crystal  symmetry  system  expt.  theory  result
ordered GaTe$_{0.5}$Se$_{0.5}$  P-3m1  ε$_{biax}$ = -2% in the (0001) plane  -  PBE+D3(BJ)  a-axis lattice constant 3.855 Å; c-axis lattice parameter 16.44 Å; D$_{calc}$ 5.432 g/cc; mean nearest-neighbour (NN) spacing 2.504 Å; shortest Se–neighbor distance in the first coordination shell 2.504 Å; d$_{max}$ from Se to its first coordination shell 2.504 Å
Cr1 Ge3 O9 Sr1  Cc  -  -  PBE+U  a-axis lattice constant 11.66 Å; unit-cell parameter b 6.711 Å; c-axis lattice parameter 10.26 Å; lattice angle β of the conventional cell 90.90 deg
RbFeRhF6  Imma  -  -  PBE+U  a-axis lattice constant 7.384 Å; unit-cell parameter b 7.443 Å; c-axis lattice parameter 10.72 Å
As2Te3  -  sheet, -0.75% uniaxial strain along a shortest lattice vector  -  DFT (PBEsol)  a-axis lattice constant 3.944 Å; unit-cell parameter b 10.01 Å; mean nearest-neighbour (NN) spacing 2.712 Å; geometric thickness (center to center of the outermost atoms) 5.995 Å; shortest As–neighbor distance in the first coordination shell 2.636 Å; d$_{max}$ from As to its first coordination shell 2.922 Å
Al1 As1 Ga1 N1  P3m1  ε$_{biax}$ = -0.8% in the (0001) plane  -  DFT (PBEsol)  a-axis lattice constant 3.536 Å; c-axis lattice parameter 6.013 Å; D$_{calc}$ 4.735 g/cc; mean nearest-neighbour (NN) spacing 2.055 Å; shortest N–neighbor distance in the first coordination shell 1.882 Å; d$_{max}$ from N to its first coordination shell 2.110 Å
Co11 Mo2 Ni1 Ta2  Amm2  ε$_{biax}$ = -2.25% in the (001) plane  -  DFT (PBEsol)  a-axis lattice constant 7.955 Å; unit-cell parameter b 4.965 Å; c-axis lattice parameter 8.924 Å; D$_{calc}$ 11.88 g/cc; mean nearest-neighbour (NN) spacing 2.420 Å; shortest Ta–neighbor distance in the first coordination shell 2.483 Å
1T-TaS$_2$  P-3m1  -  a = 3.36, c = 5.9 Å (octahedral coordination), density 7.1 g/cm³ (1s, pycnometry)  PBE+D3(BJ)  a-axis lattice constant 3.327 Å; c-axis lattice parameter 5.786 Å; D$_{calc}$ 7.336 g/cc; mean nearest-neighbour (NN) spacing 2.466 Å
ordered Hg$_{0.5}$Zn$_{0.5}$S$_{0.5}$Se$_{0.5}$  P3m1  -  -  DFT (PBEsol)  a-axis lattice constant 4.045 Å; c-axis lattice parameter 13.48 Å; D$_{calc}$ 6.556 g/cc; mean nearest-neighbour (NN) spacing 2.446 Å
B2 CoAl  -  -  a = 2.86 Å, density 6.14 g/cm³ (B2, from lattice parameters)  DFT (PBE)  a-axis lattice constant 2.851 Å; D$_{calc}$ 6.157 g/cc; mean nearest-neighbour (NN) spacing 2.469 Å; shortest Co–neighbor distance in the first coordination shell 2.469 Å; d$_{max}$ from Co to its first coordination shell 2.469 Å
Co1 Ni3 Si4  R3  ε$_{biax}$ = -1.5% in the (0001) plane  -  DFT (PBEsol)  a-axis lattice constant 6.197 Å; c-axis lattice parameter 7.759 Å; D$_{calc}$ 6.705 g/cc; mean nearest-neighbour (NN) spacing 2.319 Å; shortest Ni–neighbor distance in the first coordination shell 2.317 Å; d$_{max}$ from Ni to its first coordination shell 2.767 Å
Ni1 Pt1 V1  Imm2  ε$_{biax}$ = -1.2% in the (010) plane  -  DFT (PBE)  a-axis lattice constant 2.656 Å; unit-cell parameter b 3.716 Å; c-axis lattice parameter 7.925 Å; D$_{calc}$ 12.94 g/cc; mean nearest-neighbour (NN) spacing 2.612 Å; shortest Ni–neighbor distance in the first coordination shell 2.612 Å
As1 La1 Te1  Pnma  ε$_{biax}$ = +3.6% in the (001) plane  As1 La1 Te1 (Pnma): a = 7.835, b = 4.172, c = 10.299 Å (153 K, diffraction, on the paper's own axes)  DFT (r2SCAN)  a-axis lattice constant 8.220 Å; unit-cell parameter b 4.350 Å; c-axis lattice parameter 10.15 Å; D$_{calc}$ 6.251 g/cc; mean nearest-neighbour (NN) spacing 3.045 Å; shortest La–neighbor distance in the first coordination shell 3.164 Å